Computed values

When Ba<sub>3</sub>Mg<sub>3</sub>CuAu<sub>2</sub> (P-62m) is calculated with DFT (PBEsol), the volume per atom is 28.0 Å³/atom.
When Cs<sub>2</sub>PtH<sub>4</sub> (P4<sub>2</sub>/mnm) is calculated with PET-OMAD-S+D3(BJ) (machine-learned potential), the volume per atom is 21.2 Å³/atom.
We ran HSE06+D3 on SnAsS (P-1) and found that its volume per atom is 28.1 Å³/atom.
When ScGaIn<sub>6</sub>Al<sub>2</sub>N<sub>10</sub> (C2) is calculated with DFT (PBEsol), the volume per atom is 13.8 Å³/atom.
When RbAu<sub>3</sub>Se<sub>2</sub> (P-3m1) is calculated with SG4, the volume per atom is 28.2 Å³/atom. As measured, it has a volume of 28.17 Å³/atom (diffraction).
When Li4IrO4 (I4/m) is calculated with MACE-MPA-0 (machine-learned potential) (remark: not the ground state; doubtful: it relaxed to a cell whose proportions differ from the given one's by over 8%), the volume per atom is 10.7 Å³/atom.
We ran DFT (PBEsol) on Ni6AgCu (P-1) (remark: doubtful: it relaxed to a cell whose proportions differ from the given one's by over 8%) and found that its volume per atom is 11.3 Å³/atom.
When Ta<sub>3</sub>Pd<sub>2</sub> (I4/mmm) is calculated with PET-MAD-S 1.6 (machine-learned potential), the volume per atom is 16.7 Å³/atom.
We ran DFT (r2SCAN) on ZnSnP2O8 (C2/m) and found that its volume per atom is 11.6 Å³/atom.
We ran PET-MAD-S 1.6 (machine-learned potential) on Y4Po3Te (Pm-3m) and found that its volume per atom is 31.0 Å³/atom.
We ran PET-OMAD-S (machine-learned potential) on β-cristobalite-type GeO<sub>2</sub> (I-42d) and found that its volume per atom is 16.1 Å³/atom. As measured, GeO2 (P42/mnm) has a volume of 9.21 Å³/atom (diffraction).
When Pb4SnSe2STe2 (Amm2) is calculated with MACE-MPA-0 (machine-learned potential), the volume per atom is 31.4 Å³/atom.
We ran r2SCAN+SOC on ScZr<sub>2</sub>P (Cmcm) and found that its volume per atom is 20.1 Å³/atom.
When KAsH (P1) is calculated with DFT (PBEsol), the volume per atom is 25.8 Å³/atom.
We ran r2SCAN+D3(BJ) on NbS<sub>2</sub>H (R3m) and found that its volume per atom is 14.9 Å³/atom.
We ran rVV10 on Nb2CSe2 (C2/m) and found that its volume per atom is 17.9 Å³/atom.